Simulation summary

Cr5In3Ge (P-3c1) by GGA-PBE -> ΔE_f 0.4 eV per atom
Ga2CS (R3m, #160) by rev-vdW-DF2 (remark: doubtful: it includes the strain energy of another functional's geometry) -> ΔE_f -0.1 eV per atom
V4Ni2C (Fd-3m) by GGA-PBE -> ΔE_f -0.3 eV per atom
SnBi2Se4 (Cmme) by LDA (remark: doubtful: it includes the strain energy of another functional's geometry) -> ΔE_f -0.3 eV per atom
Y2TaPO8 (Cm) by LDA (remark: doubtful: it includes the strain energy of another functional's geometry) -> ΔE_f -3.3 eV per atom
Ba3Pb3Ta4S16 (C2/m, #12) by PET-OMat-S (machine-learned potential) -> ΔE_f -1.1 eV per atom
RbLiFBr (R3m, #160) by r2SCAN+D4 -> ΔE_f -2.3 eV per atom
ZnSc2GeO6 (I4/m, #87) by MACE-MPA-0 (machine-learned potential) -> ΔE_f -2.4 eV per atom
Mg3MnCr8O16 (Cm) by PBE+U -> ΔE_f -2.6 eV per atom
IrAgCd4Al2 (R3m) by SevenNet-l3i5 (machine-learned potential) -> ΔE_f -0.1 eV per atom
AlNb2AsS4 (P-3m1, #164) by GGA-PBE -> ΔE_f -0.8 eV per atom
HfTiO4 (Pmmm) by GGA-PBE (remark: doubtful: it includes the strain energy of another functional's geometry) -> ΔE_f -3.2 eV per atom [measured: HfTiO4 (orthorhombic alpha-PbO2 type, disordered, Pbcn): formation enthalpy = -2034 kJ/mol, or -3.513 eV/atom (powder, 298 K, oxide-melt solution calorimetry with tabulated oxide enthalpies)]
CrMnSi2 (Pmn21, #31) by r²SCAN (remark: doubtful: it includes the strain energy of another functional's geometry) -> ΔE_f -0.1 eV per atom
ordered Zr0.5Ti0.5Si (Pmmm, #47) by WC (remark: doubtful: it includes the strain energy of another functional's geometry) -> ΔE_f -0.6 eV per atom
AlGaMgO4 (R3m, #160) by GGA-PBE -> ΔE_f -2.4 eV per atom
rock salt SnS by RPBE -> ΔE_f -0.4 eV per atom [measured: SnS (Pnma): formation enthalpy = -100 kJ/mol, or -0.5182 eV/atom (298 K)]
rock salt LiCl (Fm-3m, #225) by r²SCAN -> ΔE_f -2.1 eV per atom [measured: formation enthalpy = -2.1179 eV/atom (298.15 K)]
CaRuO2Te (P4/mmm) by GGA-PBE -> ΔE_f -0.9 eV per atom
SnSi6C3 (Cm, #8) by PET-OMAD-S (machine-learned potential) -> ΔE_f 0.4 eV per atom
Tl2Ga2SeTe3 (Cmcm) by PET-OMat-S (machine-learned potential) -> ΔE_f -0.4 eV per atom
Sc6AlB2Sb (P4/mmm) by GGA-PBE (remark: doubtful: it includes the strain energy of another functional's geometry) -> ΔE_f -0.5 eV per atom
Mo2Fe2N (P4/mmm, #123) by MACE-MPA-0 (machine-learned potential) -> ΔE_f 0.0 eV per atom
HfCl3 (C2/m, #12) by rev-vdW-DF2 -> ΔE_f -1.8 eV per atom [measured: HfCl3 (phase not stated): formation enthalpy = -195 kcal/mol (298 K)]
Ta7Fe3B8 (P6/mmm, #191) by GGA-PBE -> ΔE_f -0.7 eV per atom
SrNi2Sb2 (P-4m2, #115) by LDA -> ΔE_f -0.1 eV per atom
STAS (Sr3Al3Si2TaO14) by SevenNet-l3i5+D3(BJ) (machine-learned potential) -> ΔE_f -3.1 eV per atom
HfZr2TiN4 (P2/m, #10) by PET-OMAD-S (machine-learned potential) -> ΔE_f -1.9 eV per atom
Hg6S5Se (P3m1) by GGA-PBEsol (remark: doubtful) -> ΔE_f -0.2 eV per atom
ordered Zr0.5Hf0.5O2 (C2, #5) by LDA (remark: doubtful: it includes the strain energy of another functional's geometry) -> ΔE_f -3.4 eV per atom
ZnIn2Se4 (I-4) by PET-MAD-S 1.6+D3(BJ) (machine-learned potential) -> ΔE_f -0.8 eV per atom
PbMgSeTe (P3m1) by PET-OMAD-S (machine-learned potential) -> ΔE_f -0.6 eV per atom
ordered Sn0.1Ge0.8Si0.1 (Cm, #8) by PBEsol+D3(BJ) -> ΔE_f 0.0 eV per atom